MoO2I2 (C2/c) by r2SCAN+rVV10 (remark: doubtful: two programs disagree under rVV10) => shortest bond length from O to its first coordination sphere 1.722 Å
triclinic ordered Cs₀.₇₅K₀.₂₅HO (#1) by DFT (PBEsol) => bulk modulus B 24 GPa
tetragonal ordered Hf₀.₅Zr₀.₅SiO₄ (#119) by DFT (PBEsol) => highest Γ-point phonon frequency of the simulation cell 1000 cm⁻¹
tetragonal strontium disilicide (#129) by r2SCAN meta-GGA => theoretical E_gap 0.00 eV; vs lab value: SrSi2 (P4132): band gap = 0.04 eV (infrared optical conductivity)
rhombohedral Ga₅NAs₄ (#160) by PET-OMAD-S (machine-learned potential) => frequency of the lowest Γ-point optical mode (negative values denote imaginary frequencies) 41.65 cm⁻¹
YHfSb (P4/nmm) by r2SCAN meta-GGA => resistivity ρ at 300 K 37.8 micro-ohm cm
W7Ge (Pm-3) by DFT (PBEsol) => νH 0.320, longitudinal sound velocity vl (polycrystalline) 5.035 km/s, transverse sound velocity vt of the polycrystalline aggregate 2.589 km/s, ΘD (elastic) 345.3 K
LiLaTe2 (R-3m) by DFT (PBEsol) => V/N 30.3 A^3/atom
trigonal CSi₃ (#164) by PET-OMAD-S (machine-learned potential) => V/N 14.5 A^3/atom
rhombohedral NaNCO (#148) by r2SCAN meta-GGA (remark: without LO-TO splitting) => highest optical phonon frequency at Γ 2178 cm⁻¹
trigonal Sn₃S₅Se (#157), +1.5% equibiaxial strain in (0001), other strain components zero by HSE06+D3(BJ) => theoretical E_gap 1.94 eV
Ta2Ga (P63/mmc) by HSEsol+SOC => theoretical E_gap 0.00 eV
trigonal silver aluminium diselenide (#156), -0.5% biaxial strain parallel to (0001) by DFT (PBEsol) => strain-induced change in total energy 0.425 meV/atom, average in-plane normal stress (+ tensile, − compressive) -0.626 GPa
trigonal ordered Hf₀.₅Ti₁.₅SiC₃ (#156), +1.5% biaxial strain parallel to (0001) by PET-OMat-S (machine-learned potential) => strain-induced change in total energy 5.225 meV/atom, average in-plane normal stress (+ tensile, − compressive) 4.270 GPa
RbLi2InCl6 (R-3) by PET-MAD-S 1.6 (machine-learned potential) => formation energy -1.88 eV atom⁻¹
CaAuInGa (C2/m), at 1.5 GPa by DFT (PBEsol) => V/N 20.7 A^3/atom
orthorhombic ordered Sc₀.₂₅Al₀.₇₅N (#38) by r2SCAN meta-GGA => frequency of the lowest Γ-point optical mode (negative values denote imaginary frequencies) 180.1 cm⁻¹, orientation-averaged phonon thermal conductivity at 300 K 86.21 W/m-K, orientation-averaged phonon thermal conductivity at 300 K for isotopically pure material 86.28 W/m-K
tetragonal LaBiO₄ (lanthanum bismuth oxide) (#88) by MS-B86bl => formation energy -1.86 eV atom⁻¹
HfSc5Ru4Ga2 (I4/mmm) by r2SCAN+D3(BJ) => density of states N(E) averaged over approximately EF ± 0.4 eV 0.391 states/eV per atom, mixing enthalpy with respect to P4/mmm Sc₃Ru₂Ga and P4/mmm Hf₃Ru₂Ga -50.20 meV/atom
cubic CuGaC₄N₄ (#215), [111] axis strained uniaxially by +1.5% by HSE06 hybrid DFT => theoretical minimum vertical band gap 4.775 eV
rhombohedral InBiTe₂ (indium bismuth telluride) (#166) by GAM => G_VRH 14.38 GPa, Young's modulus E in the Hill approximation 35.44 GPa, C11 47.69 GPa, C12 11.93 GPa, C13 13.77 GPa, C33 28.92 GPa
monoclinic Zr₆ScGa₂N₃ (zirconium scandium gallium nitride) (#12) by BEEF-vdW => V/N 16.9 A^3/atom
orthorhombic lanthanum orthotantalate (#36), +3% biaxial strain parallel to (100) by SG4 => V/N 14.1 A^3/atom; vs lab value: unstrained LaTaO4 (Cmc21): volume = 13.61 Å³/atom (diffraction)
tetragonal ordered Ta₄Al₀.₅Ga₀.₅Ge (#89), -1.2% biaxial strain parallel to (001) by TASK => density of states N(E) averaged over approximately EF ± 0.4 eV 0.485 states/eV per atom